DFT results

| Formula | Space group | System | experiment | Theory | Remark | Result |
|---|---|---|---|---|---|---|
| Rb2ScO6Cl | Fm-3m | - | - | PBEsol | without LO-TO splitting | highest optical phonon frequency at Γ 611 cm^-1 |
| Mg2AsN3 | #36 | - | - | LDA | - | effective mass of electrons 0.29 mₑ |
| Ag2CdSiSeTe3 | #8 | -1.2% biaxial strain in the (100) plane | - | PET-OMat-S (machine-learned potential) | - | strain-induced change in total energy 1.886 meV/atom; direction-averaged in-plane stress σip (positive for tension) -0.818 GPa |
| ScAgSSe | #8 | -1% biaxial strain in the (010) plane | - | PBEsol | - | lowest zone-center optical phonon frequency (negative if imaginary) 61.17 cm^-1 |
| NaGeO6I | #149 | - | - | PET-OMat-S (machine-learned potential) | - | lowest zone-center optical phonon frequency (negative if imaginary) 136.3 cm^-1 |
| BaS | #160 | - | BaS (NaCl type, Fm-3m): band gap = 3.81 eV (single crystal, 2 K, indirect, X conduction band to Γ valence band) | sX-LDA | - | theoretical band gap Eg 2.72 eV |
| In2GaAlP4 | P-4m2 | - | Al0.25Ga0.25In0.5P (alloy, F-43m): band gap = 2.25 eV (disordered alloy, at direct-indirect crossover composition) | HSE06 | - | theoretical band gap Eg 2.19 eV |
| Y2RhAgAl4 | #38 | - | - | r²SCAN | - | λ 0.349; 300 K electron mean free path 6.503 nm |
| In2SnF4 | #139 | - | - | r²SCAN+rVV10 | without LO-TO splitting | highest optical phonon frequency at Γ 335 cm^-1 |
| 1T-HfS2 | P-3m1 | - | - | B3PW91 | - | theoretical direct band gap 3.243 eV |
| CdZn3TeSe3 | #6 | - | - | PBEsol | - | isotropic aggregate VS 2.046 km s⁻¹; θD from elastic constants 233.2 K |
| Mo2Ru | P4/mmm | - | - | MN15-L | - | density of states N(E) averaged over approximately EF ± 0.2 eV 1.232 states/eV per atom |
| CsNa2RhCl6 | R-3 | at 2 GPa | - | r²SCAN | - | atomic volume 27.5 Å³ per atom |
| BaAg2TiF8 | #10 | at 4 GPa | - | r²SCAN | - | static k value 8.9 |
| VCr | #221 | - | - | PET-OMAD-S (machine-learned potential) | without LO-TO splitting | highest optical phonon frequency at Γ 322 cm^-1 |
| Y3Au2Ga | #123 | +1.5% uniaxial strain along [100] | - | r²SCAN | - | atomic volume 23.1 Å³ per atom |
| rutile SnO2 | P42/mnm | +1% biaxial strain in the (100) plane | - | PBEsol | - | lowest zone-center optical phonon frequency (negative if imaginary) 107.7 cm^-1 |
| N | #136 | at 3 GPa | N2 (solid) at ambient pressure: refractive index = 1.22 (4 K) | HSE06+BSE | - | Eb (lowest direct exciton) 4.653 eV; energy of the first bright exciton 7.506 eV; 589 nm refractive index with excitonic contributions included 1.508 |
| TiSiC2 | #115 | at 3 GPa | - | PBEsol on HSE06 bands + SOC | doubtful: the differences between the cells may be largely numerical noise or rounding | directionally averaged electron mobility at room temperature 983.8 cm²/Vs; basal-plane electron mobility at room temperature 640.7 cm²/Vs; c-axis electron mobility at room temperature 1670 cm²/Vs |
| B2NP | #122 | - | - | PBEsol | - | lowest zone-center optical phonon frequency (negative if imaginary) 391.2 cm^-1; average high-frequency dielectric constant 7.864; average lattice thermal conductivity at room temperature 218.9 W/(m K); lattice thermal conductivity κ⊥ (normal to c) at room temperature 227.6 W/(m K); lattice thermal conductivity in the c direction at room temperature 201.5 W/(m K); mean κ_lat of the monoisotopic crystal at room temperature 235.5 W/(m K) |
| Li2HgTe2 | #139 | - | - | GW (G₀W₀@PBEsol) | - | theoretical direct band gap 1.408 eV; median optical transition energy 5.257 eV |
| SnGe5 | #156 | at 4.5 GPa | - | MS-B86bl | - | theoretical band gap Eg 0.00 eV |
| NiAs-type MgTe | P63/mmc | - | MgTe (zincblende, F-43m): band gap = 3.4 eV (direct, low temperature) | HSE06 | - | theoretical direct band gap 2.736 eV |
| Zn5S4Te | #160 | - | - | PBEsol | without LO-TO splitting | highest optical phonon frequency at Γ 337 cm^-1 |
| RuWCN | #31 | - | - | HSEsol | - | theoretical band gap Eg 0.00 eV |
| LaInSe3 | Pnma | on the lattice of LaLuSe3 | - | PBEsol | doubtful | average high-frequency dielectric constant 11.08; directionally averaged long-wavelength refractive index 3.329 |
| SnPb3O4 | I4mm | - | - | r²SCAN | - | enthalpy of formation -1.30 eV per atom |
| Sc3MgIn2 | #123 | - | - | PET-OMat-S (machine-learned potential) | - | enthalpy of formation -0.33 eV per atom |
| YNbO4 | P2/c | - | - | r²SCAN | - | effective mass of electrons 1.99 mₑ |
| Hf3ZrNb2N6 | P-6m2 | - | - | MS-PBEl | - | density of states N(E) averaged over approximately EF ± 0.4 eV 0.329 states/eV per atom |
| SrHfO3 | #63 | +3% biaxial strain in the (001) plane | - | optB88-vdW | - | strain-induced change in total energy 21.30 meV/atom; direction-averaged in-plane stress σip (positive for tension) 7.925 GPa |
| Te | #148 | at 1 GPa | Te (P3121) at ambient pressure: volume = 33.94 Å³/atom (diffraction) | r²SCANh | - | atomic volume 35.0 Å³ per atom |